HSE06@PBE run on α-SnSe [Pnma], 2D slab, 2-layer-thick film finished: calculated E_gap = 1.25 eV; vs measured: SnSe (alpha phase, Pnma): band gap = 1.4 eV (few layers, film, 6 layers, 4.2 K, scanning tunneling spectroscopy)